Benchmark for BaFe2(P2O7)F2 (Pmmn)

Volume
- calculated, r2SCAN+U: 13.39 Å³/atom
- experiment: 13.35 Å³/atom (diffraction)